orthorhombic Zn2BaAs2 by HSEsol => atomic volume 23 A^3/atom; vs experimental value: volume 23.19 Å³/atom (diffraction)
Zr3Sb (Pm-3n) by DFT-PBE => ρ 7.40 g/cm^3, energy relative to competing phases 79 meV atom⁻¹, atomisation energy per atom 5.74 eV per atom, electronic density of states at the Fermi level N(E_F) 1.43 per eV per atom
Be4MnSc (F-43m, cubic) by DFT-r2SCAN => ρ 3.45 g/cm^3, energy relative to competing phases 35 meV atom⁻¹, atomisation energy per atom 3.91 eV per atom, electronic density of states at the Fermi level N(E_F) 0.60 per eV per atom
Nb2MoAu2 (I4/mmm) by DFT-r2SCAN => B_0 205 GPa
FeKO3 (P4mm, tetragonal) by DFT-r2SCAN => magnetic moment 0.6 μ_B/atom
Mo6KS8 (R-3, rhombohedral) by DFT-r2SCAN => magnetic moment 0.1 μ_B/atom
Hf2RuIr (Fm-3m) by DFT-r2SCAN => maximum local magnetic moment 0.57 μ_B, saturation magnetic polarisation J_s 0.12 T, absolute value of the spin polarization at E_F 51 %, min(E_non-FM) − E_FM 6 meV per magnetic atom
AgCo3CrSe5 (R3m) by DFT-r2SCAN => atomic volume 21 A^3/atom
AgHoSe2 (R3m, rhombohedral) by DFT-r2SCAN => atomic volume 26 A^3/atom
ZnRbAs (P-6m2, hexagonal) by DFT-r2SCAN => magnetic moment 0.0 μ_B/atom
PdKS2 (C2/m, monoclinic), start: r²SCAN by GW (G₀W₀@r2SCAN) => theoretical band-gap energy 2.1 eV
SrCoO3 (P4/mbm) by DFT-r2SCAN => magnetic moment 0.6 μ_B/atom; vs experimental value: SrCoO3 (Pm-3m): net moment 0.5 μB/atom (on a bulk sample)
Mn3InC (Pm-3m) by DFT-r2SCAN (remark: the magnetic order is undecided) => maximum local magnetic moment 3.19 μ_B, saturation magnetic polarisation J_s 0.00 T, absolute value of the spin polarization at E_F 0.0 %, min(E_non-FM) − E_FM -1 meV per magnetic atom
AlTlF4 (I4/mcm, tetragonal) by DFT-r2SCAN => magnetic moment 0.0 μ_B/atom
Nb2TaLiSe6 (P6322, hexagonal) by r2SCAN+rVV10 => magnetic moment 0.0 μ_B/atom
Sc2Br3 (C2/m, monoclinic) by r2SCAN+rVV10 => atomic volume 28 A^3/atom